DFT results

1. Pb6SSe4Te [P1], neutral vacant selenium site (site 2 of 4), 36-atom host supercell: HISS computed largest E_g near the Fermi energy 0.633 eV, computed E_LUMO − E_HOMO 0.633 eV
2. CaMgSbI, Ag substituting for Ca in a sheet, 1 in 8: DFT (PBEsol) (remark: doubtful: the moment doesn't fit the electron count, so bands are partly filled on this k-mesh) computed largest E_g near the Fermi energy 0.985 eV, computed E_LUMO − E_HOMO 0.000 eV
3. ZrSe3 (zirconium triselenide) [P2_1/m]: HSE06+D3(BJ) computed largest E_g near the Fermi energy 1.051 eV, computed E_LUMO − E_HOMO 1.051 eV; vs experiment: optical gap 1.2 eV (ZrSe3 type, optical absorption)
4. Ca2Ta2O7 (calcium pyrotantalate) [Fd-3m], substitutional rhenium impurity at the calcium site, 1/8 substitution: HISS computed largest E_g near the Fermi energy 2.106 eV, computed E_LUMO − E_HOMO 2.106 eV, net spin magnetization integrated over the cell 5 Bohr magnetons, largest single-site spin moment (m_max) 2.818 Bohr magnetons
5. Sn4PtS10 [P-3m1], substitutional phosphorus impurity at the sulfur site (site 3 of 5), 1/30 substitution: rVV10 computed largest E_g near the Fermi energy 0.297 eV, computed E_LUMO − E_HOMO 0.022 eV
6. MgZn3Si2O8 [Imm2], substitutional gold impurity at the magnesium site, 1/4 substitution: HSE06 hybrid DFT computed largest E_g near the Fermi energy 2.427 eV, computed E_LUMO − E_HOMO 1.339 eV, net spin magnetization integrated over the cell 1 Bohr magnetons, largest single-site spin moment (m_max) 0.425 Bohr magnetons
7. Zn2Si3O8 [C2/m], substitutional cadmium impurity at the zinc site, 1/6 substitution: HSE06 hybrid DFT computed largest E_g near the Fermi energy 4.966 eV, computed E_LUMO − E_HOMO 4.966 eV
8. Sr4SnO6 [R-3c], substitutional lead impurity at the tin site, 1/4 substitution: HSE06 hybrid DFT computed largest E_g near the Fermi energy 4.191 eV, computed E_LUMO − E_HOMO 4.191 eV
9. Cs2ThH2S4 [P-1], substitutional phosphorus impurity at the sulfur site (next to 2 Th), 1/16 substitution: HISS (remark: doubtful) computed largest E_g near the Fermi energy 1.731 eV
10. Hf2ZrS3Se3 [R3], substitutional molybdenum impurity at the zirconium site, 1/4 substitution: r2SCAN+rVV10 computed largest E_g near the Fermi energy 0.701 eV, computed E_LUMO − E_HOMO 0.000 eV
11. Sr2TiPtO6 [I4/m], substitutional gallium impurity at the platinum site, 1/4 substitution: HISS computed largest E_g near the Fermi energy 3.281 eV, computed E_LUMO − E_HOMO 0.000 eV, largest single-site spin moment (m_max) 0.208 Bohr magnetons
12. K5AuP2 [P6_3/mmc]: DFT-LDA computed largest E_g near the Fermi energy 0.353 eV, computed E_LUMO − E_HOMO 0.353 eV
13. Si5Ge3Sn2 [Imm2], neutral Si-on-Ge antisite (site 3 of 3), 30-atom cell: HSE06 hybrid DFT computed largest E_g near the Fermi energy 0.522 eV, computed E_LUMO − E_HOMO 0.522 eV
14. Sr5CaO6 [C2/m], substitutional yttrium impurity at the strontium site (site 2 of 3), 5% Y doping: r2SCAN+rVV10 computed largest E_g near the Fermi energy 3.795 eV, computed E_LUMO − E_HOMO 0.000 eV
15. Ba4Ta2O9 [P63/m]: PBE0 computed largest E_g near the Fermi energy 6.342 eV, computed E_LUMO − E_HOMO 6.342 eV
16. demicheleite-(I) (bismuth sulfoiodide), neutral sulfur self-interstitial, 24-atom host supercell: HSE06@PBE computed largest E_g near the Fermi energy 1.890 eV, computed E_LUMO − E_HOMO 1.890 eV; vs experiment: undoped BiSI (Pnma): band gap 1.63 eV (band-edge photoluminescence peak at room temperature)
17. alpha-UO3 [P-3m1], N substituting for O (2-fold site), 1 in 27: HSE06 hybrid DFT computed largest E_g near the Fermi energy 1.181 eV, computed E_LUMO − E_HOMO 0.807 eV, net spin magnetization integrated over the cell 1 Bohr magnetons, largest single-site spin moment (m_max) 0.603 Bohr magnetons; vs experiment: UO3 (P-3m1): band gap 2.26 eV (film, UV-vis spectroscopy)
18. KMnCl3 [I4/mcm], S substituting for Cl (2-fold site), 1 in 24: HSE06 hybrid DFT computed largest E_g near the Fermi energy 2.787 eV, computed E_LUMO − E_HOMO 1.205 eV, net spin magnetization integrated over the cell 1 Bohr magnetons, largest single-site spin moment (m_max) 4.598 Bohr magnetons
19. Ag4Cd2Sn2Te7Se [Cm], far configuration: revPBE0 (remark: doubtful: the step to a band edge, which was taken from another method's bands, may not hold here) computed largest E_g near the Fermi energy 1.252 eV, computed E_LUMO − E_HOMO 1.252 eV
20. BaZnO2 (barium zincate) [Cmcm], neutral oxygen self-interstitial, 32-atom host supercell: HSE06 hybrid DFT computed largest E_g near the Fermi energy 4.059 eV, computed E_LUMO − E_HOMO 4.059 eV
21. BaOsF6 [R-3m], substitutional potassium impurity at the barium site, 1/4 substitution: DFT-LDA computed largest E_g near the Fermi energy 0.573 eV, computed E_LUMO − E_HOMO 0.000 eV
22. SrSi2-type barium disilicide, substitutional indium impurity at the silicon site, 1/16 substitution: HSE06 hybrid DFT computed largest E_g near the Fermi energy 0.216 eV, computed E_LUMO − E_HOMO 0.000 eV; vs experiment: undoped BaSi2 (Pnma): band gap 1.24 eV (diffuse reflectance)
23. alpha-tellurium dioxide, substitutional calcium impurity at the tellurium site, 1/8 substitution: r2SCAN meta-GGA computed largest E_g near the Fermi energy 2.258 eV, computed E_LUMO − E_HOMO 2.258 eV; vs experiment: undoped TeO2 (α, P41212): optical gap 3.75 eV
24. Na3TeH [P63/mmc], S substituting for Te, 1 in 6: HSE06 hybrid DFT computed largest E_g near the Fermi energy 3.412 eV, computed E_LUMO − E_HOMO 3.412 eV